Calculated properties

Calculations on layered hexagonal MgMoN2 with DFT-r2SCAN yield a static dielectric constant ε0 of 15.2.
Calculations on delafossite silver aluminum oxide [R-3m] with DFT-PBEsol yield a static dielectric constant ε0 of 10.8.
With DFT-r2SCAN, we obtain for SiN2 [Pa-3] (+0.5% uniaxial strain along [110]) a static dielectric constant ε0 of 10.7.
With DFT-r2SCAN, we obtain for cubic double perovskite strontium aluminum niobate (biaxially strained by -1% in the (110) plane) a static dielectric constant ε0 of 24.1. In the lab, unstrained Sr2AlNbO6 (Fm-3m) shows a static permittivity of 19 (ceramic, at 8.3 GHz, sintered in oxygen).
Calculations on Ca2Si3GeO10 [P-1] with DFT-PBEsol yield a static dielectric constant ε0 of 10.8.
Calculations on CsMgAuS2 [Cmme] with DFT-PBEsol yield a static dielectric constant ε0 of 10.8.
With DFT-PBEsol, we obtain for NaBiHf2O6 [R3] (uniaxial strain ∥ [11-20]: +3%, transverse dimensions constant) a static dielectric constant ε0 of 35.8.
Calculations on Be3CdZn2S6 [P3m1] with DFT-PBEsol yield a static dielectric constant ε0 of 8.5.
Calculations on M-type lutetium orthotantalate ((001) in-plane biaxial strain of -2.4%, no out-of-plane cell relaxation) with DFT-r2SCAN yield a static dielectric constant ε0 of 17.5. In the lab, unstrained LuTaO4 (M'-type fergusonite, P2/a, P2/c) shows a static permittivity of 16.2 (ceramic, 300 K, infrared reflectivity fit).
Calculations on CsRb4Cl5 [Immm] with DFT-r2SCAN yield a static dielectric constant ε0 of 5.1.
With DFT-r2SCAN, we obtain for CsLi2AsBr6 [R-3] a static dielectric constant ε0 of 11.2.
Calculations on NaAgC2 [P4/mmm] with DFT-PBEsol yield a static dielectric constant ε0 of 6.3.
Calculations on B3PAsSb [P3m1] with DFT-PBEsol yield a static dielectric constant ε0 of 10.6.
Calculations on FrLuS2 [P63/mmc] (on the lattice of FrLuSe2) with DFT-PBEsol yield a static dielectric constant ε0 of 17.7.
Calculations on SrKTlO2 [C2/m] with r²SCAN+D3(BJ) yield a static dielectric constant ε0 of 11.7.
Calculations on HfZrSiGeO8 [I-4m2] with r²SCAN+D3(BJ)-ATM yield a static dielectric constant ε0 of 13.2.
Calculations on Na2CdCl4 [Cmmm] (on the lattice of Na2MgCl4) with DFT-PBEsol yield a static dielectric constant ε0 of 5.5.
With DFT-PBEsol, we obtain for BeZn3S4 [P3m1] a static dielectric constant ε0 of 8.5.
Calculations on CaMg3H4N4 [P2] with SOGGA yield a static dielectric constant ε0 of 9.0.
Calculations on Cu2SiS3 [Cmc2_1] (biaxially strained by +2.25% in the (010) plane) with DFT-r2SCAN yield a static dielectric constant ε0 of 9.9.
With DFT-PBEsol, we obtain for AgAlSnSe4 [I-4] (remark: doubtful) a static dielectric constant ε0 of 11.6.
Calculations on BaPb2F6 [Immm] with DFT-PBEsol yield a static dielectric constant ε0 of 24.9.
With r²SCAN+D3(BJ)-ATM, we obtain for Fr2AgBiBr6 [Fm-3m] a static dielectric constant ε0 of 11.0.
Calculations on Li7O2Cl3 [I4/mmm] (in the Li7O2Br3 lattice) with DFT-r2SCAN yield a static dielectric constant ε0 of 38.6.